Computed values

Compound & Symmetry & System & Method & Remark & Result & experiment \\
\hline
ZrAuAl & F-43m & +2% biaxial strain in the (001) plane, other dimensions held & HSE12 & - & computed band-gap energy 0.91 eV & - \\
ordered Ba₀.₂₅Sr₀.₇₅O & Pm3̄m, cubic & -2% (001) biaxial strain & HISS & - & computed minimum vertical band gap 4.341 eV; strain energy per atom 9.404 meV atom⁻¹; direction-averaged in-plane stress σip (positive for tension) -4.385 GPa & - \\
ordered In₀.₆Al₀.₄Sb & R3m, rhombohedral & - & r2SCAN & without LO-TO splitting & highest-frequency Γ mode without LO–TO splitting 318 cm^-1 & - \\
ZnK₂SiTe₄ & I4̄2m, tetragonal & - & r2SCAN & - & average electron effective mass 0.35 mₑ & - \\
PbSn₄GeSi₂ & I4̄, tetragonal & - & HISS & doubtful & computed band-gap energy 0.40 eV & - \\
BaSrZnMoO6 & F-43m & - & TM & doubtful & hole conductivity effective mass (directional harmonic mean) 0.741 mₑ & - \\
IrAuO₂ & P6₃/mmc, hexagonal & - & HISS & - & elastic tensor component C33 418.9 GPa; elastic tensor component C44 35.01 GPa; Poisson's ratio (Voigt–Reuss–Hill average) 0.367; speed of sound (longitudinal, polycrystalline) 4.696 km/s; shear sound speed (polycrystalline) 2.154 km/s; Debye characteristic temperature from elastic data 307.8 K & - \\
Sr₂NBr & R3m, rhombohedral & - & PBEsol & - & static dielectric constant κ 13.8 & - \\
Ir3Zn & I4/mmm & - & PBEsol & - & bulk elastic modulus 309 GPa & - \\
AlZn₂Mo & P4/mmm, tetragonal & - & r2SCAN & - & N(E) within ~0.2 eV of EF 0.551 states/eV per atom; Fermi-surface average of vF 3.792 10⁵ m/s & - \\
ordered Cd₀.₂₅Zn₀.₇₅S₀.₂₅Se₀.₇₅ & Cm, monoclinic & - & PET-OMat-S (machine-learned potential) & - & Voigt–Reuss–Hill shear modulus 24.59 GPa; Young's modulus E in the Hill approximation 64.15 GPa; Poisson's ratio (Voigt–Reuss–Hill average) 0.304; speed of sound (longitudinal, polycrystalline) 4.198 km/s; shear sound speed (polycrystalline) 2.226 km/s; Debye characteristic temperature from elastic data 256.2 K & - \\
Ga₂Al₃ScN₆ & P3m1, trigonal & - & MACE-MPA-0+D3(BJ) (machine-learned potential) & - & cell volume per atom 11.4 Å³/atom & - \\
L12 Fe₃Ge & - & -1.6% (001) biaxial strain & r2SCAN & without LO-TO splitting & highest-frequency Γ mode without LO–TO splitting 309 cm^-1 & - \\
GeCl₃ & R3̄, rhombohedral & - & HISS & - & computed minimum vertical band gap 5.458 eV & - \\
ordered Cd₀.₂₅Zn₀.₇₅O & Amm2, orthorhombic & - & LDA & - & cell volume per atom 13.0 Å³/atom & - \\
HfLu₂MgO₆ & R3̄, rhombohedral & - & HSEsol & - & computed band-gap energy 5.98 eV & - \\
YLa₃GePTe₂ & Pm, monoclinic & - & PBEsol & - & N(E) within ~0.4 eV of EF 0.334 states/eV per atom; ω_max(Γ) of the simulation cell 252.6 cm^-1; La₄GePTe₂–Y₄GePTe₂ mixing energy (P2/m endmembers as reference) 16.57 meV atom⁻¹ & - \\
ordered Cd₀.₅Zn₀.₅Se₀.₅Te₀.₅ & P3m1, trigonal & -1.5% (0001) biaxial strain & mBEEF & - & cell volume per atom 28.6 Å³/atom & - \\
ordered Cd₀.₆Hg₀.₄Se₀.₂Te₀.₈ & R3m, rhombohedral & -2.4% (101̄0) biaxial strain & SevenNet-0 (machine-learned potential) & - & cell volume per atom 34.6 Å³/atom & - \\
ordered Ge₀.₅Si₂.₅C & Pmm2, orthorhombic & under uniaxial strain of +2.4% in the [100] direction & r2SCAN & without LO-TO splitting & highest-frequency Γ mode without LO–TO splitting 659 cm^-1 & - \\
ordered Mg₀.₅Hg₀.₅S₀.₇₅Se₀.₂₅ & R3m, rhombohedral & -2% (112̄0) biaxial strain & HISS & - & cell volume per atom 24.3 Å³/atom & - \\
Ta₂ZrC & Cmmm, orthorhombic & - & optPBE-vdW & - & N(E) within ~0.2 eV of EF 0.542 states/eV per atom; Fermi-surface average of vF 3.592 10⁵ m/s & - \\
ordered Ti₀.₅Zr₀.₅S₁.₅Se₀.₅ & Cm, monoclinic & - & r2SCAN+D3(BJ) & - & hole conductivity effective mass (directional harmonic mean) 0.271 mₑ & - \\
Pb₃Cd₂BaS₆ & C2/m, monoclinic & - & MACE-MPA-0+D3(BJ) (machine-learned potential) & - & cell volume per atom 24.9 Å³/atom & - \\
Ta₂NiO₆ & C2/m, monoclinic & - & HSE06 & - & cell volume per atom 12.1 Å³/atom & Ta2NiO6 (P42/mnm): volume = 11.33 Å³/atom (diffraction) \\
RhIr₃ & Pm3̄m, cubic & - & N12 & without LO-TO splitting & highest-frequency Γ mode without LO–TO splitting 207 cm^-1 & - \\
PdPt2Cu & P4/mmm & - & HSE06 & - & ω_max(Γ) of the simulation cell 238.0 cm^-1 & - \\
Sn₄Cu & Ccce, orthorhombic & - & MACE-MPA-0 (machine-learned potential) & - & formation energy 0.03 eV atom⁻¹ & - \\
MoTaN & P4/nmm, tetragonal & - & SevenNet-0 (machine-learned potential) & without LO-TO splitting & highest-frequency Γ mode without LO–TO splitting 519 cm^-1 & - \\
AuRb₂Br & R3̄m, rhombohedral & at the lattice parameters of Rb₂AuCl & GAM & without LO-TO splitting & highest-frequency Γ mode without LO–TO splitting 94 cm^-1 & - \\
Al₄NP₂As & P4̄m2, tetragonal & - & PBEsol & - & formation energy -0.57 eV atom⁻¹ & - \\
Cu₂Au₂La & I4/mmm, tetragonal & - & PBEsol & - & N(E) within ~0.2 eV of EF 0.428 states/eV per atom; Voigt–Reuss–Hill shear modulus 11.58 GPa; Young's modulus E in the Hill approximation 33.54 GPa; elastic tensor component C11 119.9 GPa; elastic tensor component C12 89.21 GPa; elastic tensor component C13 105.5 GPa & - \\